According to rev-vdW-DF2, CuGeAl$_2$Se$_5$ (P3m1) has a density of states within about 0.2 eV of the Fermi energy of 0.387 states/eV per atom. At the PBEsol level, a 2D sheet of TiHfS$_2$Se$_2$ (biaxial in-plane strain ε = +3%) (remark: doubtful) shows an electron affinity of 5.49 eV. According to Tersoff (force field), wurtzite SiC (wurtzite-type initial configuration) has a c$_{44}$ of 175.9 GPa and a ΔE (vs. P63mc phase) of 0.00 meV per atom. At the rigid-ion Morse (force field) level, Ti$_3$SrBa$_2$O$_9$ (Pmm2) (remark: doubtful; without LO-TO splitting) shows a highest-frequency Γ mode without LO–TO splitting of 698 cm^-1. At the EAM (force field) level, Al$_2$CoNi (R3m) (remark: doubtful: it relaxed to a cell whose proportions differ from the given one's by over 8%) shows a c$_{44}$ of 37.08 GPa, a Poisson's ratio (Hill) of 0.295, a polycrystalline longitudinal sound velocity of 4.929 km/s, a shear sound speed (polycrystalline) of 2.657 km/s and a θ$_D$^el of 369.5 K. According to LDA, trigonal VMoSSe3 (P3m1) has a magnetic moment per atom of 0.03 μB per atom. According to PBEsol+SOC, TaTi (Cmmm) (-1.2% uniaxial strain parallel to [100]) has a density of states within about 0.2 eV of the Fermi energy of 1.744 states/eV per atom and an average electron speed at the Fermi level of 3.366 10⁵ m/s. According to r2SCAN, Al$_4$GaInAs$_6$ (C222) has a d$_{max}$ from In to its first coordination shell of 2.609 Å. At the PBEsol+D3 level, rock-salt SrO (Fm-3m) shows a mean atomic volume of 16.6 Å³/atom. Experimentally, it has a volume of 17.01 Å³/atom (diffraction). According to r2SCAN, Al$_2$Ni (P$\bar{3}$m1) has a density of states within about 0.2 eV of the Fermi energy of 0.376 states/eV per atom. At the Tersoff (force field) level, Ge$_5$Si$_9$ (R3m) (+0.5% biaxial strain parallel to (10$\bar{1}$0)) shows a mean atomic volume of 21.1 Å³/atom. At the PET-OMat-S (machine-learned potential) level, CaCN$_2$ (R$\bar{3}$m) (-2.4% uniaxial strain parallel to [11$\bar{2}$0]) shows a total energy per atom referenced to zero strain of 2.114 meV per atom and a uniaxial tensile stress (negative in compression) of -1.898 GPa.